compound, space group, case, theory, calculated smallest direct gap [eV], experimental value
Mg2CdZn2Se5, I-4m2, -, DFT (PBEsol), 1.361, -
MgCdTe2, I-42d, -, AK13, 3.011, -
Y2In2AlN5, R-3m, "[0001], [11-20] shear strain component = +3%", TASK, 2.600, -
RbKAuSb, P21/m, at the lattice parameters of RbKAuAs, HSE06 hybrid DFT, 1.522, -
Cu2SnCl6, R3, -3% biaxial strain parallel to (0001), r²SCAN+D3(BJ), 1.044, -
SrB2SiS6, P1, at the lattice parameters of BaB2SiS6, evGW0@r²SCAN, 4.623, -
SnSi4C5, Imm2, -, r2SCAN meta-GGA, 1.332, -
Hf2SnTiO8, Cmm2, -, revPBE0, 4.880, -
Al5P4As, I-4, at 0.5 GPa, RS-DDH, 2.624, -
Mo2SSeTe2, R3m, -, HISS, 1.173, -
CuAu-type CuInTe2, -, -, HSE06 hybrid DFT, 0.813, CuInTe2 (I-42d): band gap = 1.06 eV
MgCd3Zn2Se6, P3m1, "+2.4% (11-20) biaxial strain, out-of-plane dimension fixed", TM, 0.876, -
In3GaAlN5, R3m, -, HSE06 hybrid DFT, 1.284, -
Al2WO6, P-31m, at 10 GPa, B3PW91, 4.697, -
C2FNO, P-1, -, HSE06+D3, 6.117, -
AlN, F-43m, "+3% biaxial strain in the (001) plane, other dimensions held", TASK, 5.168, "AlN (F-43m): smallest direct gap = 5.93 eV (film, spectroscopic ellipsometry)"